Q: What does PBE give for NbCo$_2$Ti (P4/mmm, no. 123) (remark: without LO-TO splitting)?
A: The highest-frequency Γ mode without LO–TO splitting is 281 1/cm.

Task: estimate the SevenNet-l3i5 (machine-learned potential) result for GeSb$_2$S$_4$ (I-4m2, no. 119) (remark: without LO-TO splitting).
Answer: highest-frequency Γ mode without LO–TO splitting 217 1/cm

Task: estimate the SevenNet-l3i5 (machine-learned potential) result for GeZr2O6 (C2) (remark: doubtful; without LO-TO splitting).
Answer: highest-frequency Γ mode without LO–TO splitting 942 1/cm

Task: estimate the PET-OMat-S (machine-learned potential) result for GeSc$_2$SeTe$_3$ (Imm2, no. 44) (remark: without LO-TO splitting).
Answer: highest-frequency Γ mode without LO–TO splitting 226 1/cm

Q: What does r²SCAN+D3(BJ) give for ScSbSe$_2$Te (R3m, no. 160) (remark: without LO-TO splitting)?
A: The highest-frequency Γ mode without LO–TO splitting is 259 1/cm.

Task: estimate the MACE-MPA-0 (machine-learned potential) result for Cu$_2$CdZnO$_4$ (Cm, no. 8) (remark: without LO-TO splitting).
Answer: highest-frequency Γ mode without LO–TO splitting 465 1/cm

Q: What does rigid-ion Morse (force field) give for GeSi$_2$O$_6$ (C2, no. 5) (+1% uniaxial strain along [100]) (remark: without LO-TO splitting)?
A: The highest-frequency Γ mode without LO–TO splitting is 1047 1/cm.

Q: What does SevenNet-0 (machine-learned potential) give for Sc2InAlO6 (P-6m2) (remark: without LO-TO splitting)?
A: The highest-frequency Γ mode without LO–TO splitting is 776 1/cm.

Task: estimate the CHGNet 0.3.0 (machine-learned potential) result for rock-salt YAs (remark: without LO-TO splitting).
Answer: highest-frequency Γ mode without LO–TO splitting 108 1/cm

Task: estimate the PET-MAD-S 1.6 (machine-learned potential) result for HfZr2WBr12 (R-3m) (remark: without LO-TO splitting).
Answer: highest-frequency Γ mode without LO–TO splitting 263 1/cm

Task: estimate the SevenNet-l3i5 (machine-learned potential) result for rock-salt HfN (Fm-3m, no. 225) (remark: without LO-TO splitting).
Answer: highest-frequency Γ mode without LO–TO splitting 439 1/cm

Q: What does MEAM (force field) give for FeCoNi (I4mm) (remark: without LO-TO splitting)?
A: The highest-frequency Γ mode without LO–TO splitting is 279 1/cm.

Q: What does PBE+D3(BJ) give for Au$_2$ClI (Amm2, no. 38) (remark: without LO-TO splitting)?
A: The highest-frequency Γ mode without LO–TO splitting is 231 1/cm.

Q: What does LDA give for KLaTi2O6 (Amm2) (remark: doubtful; without LO-TO splitting)?
A: The highest-frequency Γ mode without LO–TO splitting is 772 1/cm.

Task: estimate the PBE result for VAl (P4/mmm) (remark: without LO-TO splitting).
Answer: highest-frequency Γ mode without LO–TO splitting 323 1/cm

Task: estimate the LDA result for BaSrSnTiO$_6$ (Pmm2, no. 25) (remark: without LO-TO splitting).
Answer: highest-frequency Γ mode without LO–TO splitting 787 1/cm

Task: estimate the PET-OMAD-S (machine-learned potential) result for In4BPAs4 (I4mm) (remark: without LO-TO splitting).
Answer: highest-frequency Γ mode without LO–TO splitting 774 1/cm

Q: What does LDA give for Bi$_2$Te$_2$Se (R-3m, no. 166) (-1.5% biaxial strain in the (0001) plane) (remark: without LO-TO splitting)?
A: The highest-frequency Γ mode without LO–TO splitting is 157 1/cm.
In the lab, unstrained Bi2Te2Se (ordered tetradymite, quintuple layers Te-Bi-Se-Bi-Te, R-3m) shows a highest zone-centre phonon of 154.6 cm⁻¹ (single crystal, 10 K, Raman scattering).

Task: estimate the PET-OMat-S (machine-learned potential) result for BaH$_2$ (Fm-3m, no. 225) (remark: without LO-TO splitting).
Answer: highest-frequency Γ mode without LO–TO splitting 736 1/cm

Task: estimate the PBEsol result for Zn$_4$SnSiO$_8$ (I-4, no. 82) (-1.5% biaxial strain in the (110) plane) (remark: without LO-TO splitting).
Answer: highest-frequency Γ mode without LO–TO splitting 862 1/cm

Q: What does PET-OMAD-S (machine-learned potential) give for TaNbN$_2$ (P3m1, no. 156) (remark: without LO-TO splitting)?
A: The highest-frequency Γ mode without LO–TO splitting is 623 1/cm.

Q: What does PBEsol give for InGa3N4 (P63mc) (+1.12% shear strain between [1-100] and [0001]) (remark: without LO-TO splitting)?
A: The highest-frequency Γ mode without LO–TO splitting is 661 1/cm.

Q: What does WC give for Cs$_2$SnI$_6$ double perovskite (-1% uniaxial strain along [111]) (remark: without LO-TO splitting)?
A: The highest-frequency Γ mode without LO–TO splitting is 164 1/cm.

Task: estimate the PET-MAD-S 1.6 (machine-learned potential) result for CsCdI$_2$Br (Pmmm, no. 47) (remark: without LO-TO splitting).
Answer: highest-frequency Γ mode without LO–TO splitting 150 1/cm

Task: estimate the LDA result for CdSnGe2O4 (I4mm) (remark: without LO-TO splitting).
Answer: highest-frequency Γ mode without LO–TO splitting 529 1/cm

Task: estimate the PBE result for BiAs (R3m, no. 160) (on the lattice of BiSb) (remark: without LO-TO splitting).
Answer: highest-frequency Γ mode without LO–TO splitting 143 1/cm

Q: What does PET-MAD-S 1.6+D3(BJ) (machine-learned potential) give for 2H-WSe$_2$ (+3% biaxial strain in the (0001) plane, other dimensions held) (remark: without LO-TO splitting)?
A: The highest-frequency Γ mode without LO–TO splitting is 301 1/cm.
When unstrained WSe2 (P63/mmc) is measured, the highest zone-centre phonon is 310 cm⁻¹ (resonant Raman scattering).

Task: estimate the CHGNet 0.3.0 (machine-learned potential) result for a sheet of PtSe$_2$ (remark: without LO-TO splitting).
Answer: highest-frequency Γ mode without LO–TO splitting 161 1/cm

Task: estimate the PET-MAD-S 1.6 (machine-learned potential) result for SiSn (Pmma, no. 51) (-2.4% biaxial strain in the (100) plane) (remark: without LO-TO splitting).
Answer: highest-frequency Γ mode without LO–TO splitting 425 1/cm

Task: estimate the PBEsol result for cubic SrTiO3 (Pm-3m) (-1% uniaxial strain along [110]) (remark: without LO-TO splitting).
Answer: highest-frequency Γ mode without LO–TO splitting 548 1/cm
As measured, unstrained SrTiO3 (cubic perovskite, Pm-3m) has a highest zone-centre phonon of 546 cm⁻¹ (earlier experimental reports).

Q: What does PBE give for hexagonal LaBr3 (P63/m) (remark: without LO-TO splitting)?
A: The highest-frequency Γ mode without LO–TO splitting is 148 1/cm.

Q: What does r2SCAN give for GaP (R-3m, no. 166) (remark: without LO-TO splitting)?
A: The highest-frequency Γ mode without LO–TO splitting is 466 1/cm.
Measurements on GaP (F-43m) find a highest zone-centre phonon of 366 cm⁻¹ (300 K, infrared reflectivity).